Simulation summary

SevenNet-0 (machine-learned potential) predicts that the yttrium scandium tantalum oxide YScTa₂O₈ (space group P2) has a K0 of 144 GPa.
PET-OMat-S (machine-learned potential) gives intermetallic CoAu₃ (space group Pm3̄m) (remark: not the ground state) a K0 of 133 GPa.
DFT (PBE) predicts that the indium gallium antimonide InGa₃Sb₄ (space group P4̄3m) has a K0 of 42 GPa.
DFT (PBEsol) predicts that the hafnium zirconium nitride HfZr₃N₄ (space group Pm3̄m) has a K0 of 274 GPa.
PET-MAD-S 1.6 (machine-learned potential) gives Y₄P₂SeS₂ (space group P4̄2m) a K0 of 51 GPa.
PET-OMat-S (machine-learned potential) gives Al₂Ga₂AsPSb₂ (space group Pm) a K0 of 55 GPa.
DFT (PBE) predicts that Hg2TeSe (space group P-4m2) has a K0 of 37 GPa.
PET-OMat-S (machine-learned potential) gives Co4Al3Ga (space group Im-3m) a K0 of 175 GPa.
MACE-MPA-0 (machine-learned potential) gives CoNiGeSi (space group P2₁/m) a K0 of 155 GPa.
MEAM (force field) gives intermetallic Al₆Co₂Ni (space group P3̄1m) (remark: doubtful: it relaxed to a cell whose proportions differ from the given one's by over 8%) a K0 of 119 GPa.
DFT (PBE) predicts that Cd3Hg2SeTe4 (space group I-4m2) has a K0 of 36 GPa.
SevenNet-0 (machine-learned potential) predicts that the cobalt copper silicide CoCuSi₄ (space group R3̄m) (remark: doubtful: it relaxed to a cell whose proportions differ from the given one's by over 8%) has a K0 of 139 GPa.
MACE-MPA-0+D3(BJ) (machine-learned potential) gives CdBiO₂Cl (space group P2₁/m) a K0 of 52 GPa.
SevenNet-0 (machine-learned potential) predicts that ZnCdSe₂O₆ (space group P2₁/c) has a K0 of 72 GPa.
Stillinger-Weber (force field) gives Zn₄Hg₄S₄TeSe₃ (space group P3m1) a K0 of 70 GPa.
DFT (PBE) predicts that ZrHfGeSiO8 (space group Pmmm) has a K0 of 203 GPa.
SevenNet-0 (machine-learned potential) predicts that MgZnSc₄N₄F₄ (space group F4̄3m) has a K0 of 105 GPa.
revPBE gives Cu a K0 of 128 GPa. In the lab, Cu (Fm-3m) shows a bulk modulus of 142 GPa (fcc).
SevenNet-l3i5 (machine-learned potential) predicts that intermetallic AuCuSn₂ (space group Pnnm) has a K0 of 75 GPa.
EAM (force field) predicts that Au has a K0 of 167 GPa. Measurements on it find a bulk modulus of 180 GPa (fcc).
MACE-MPA-0+D3(BJ) (machine-learned potential) predicts that ferroelectric LiNbO₃ (space group R3c) has a K0 of 103 GPa. In experiments on it, the bulk modulus is 112 GPa.
EAM (force field) gives intermetallic Pt₂Co₃Ni₃ (space group C2/m) a K0 of 198 GPa.
DFT-LDA predicts that rock-salt SnS (space group Fm3̄m) has a K0 of 68 GPa. Experiment gives SnS (Pnma) a bulk modulus of 36.6 GPa (synchrotron powder XRD under pressure).
DFT (PBE) predicts that Hg₃Zn₃TeS₂Se₃ (space group P31m) has a K0 of 48 GPa.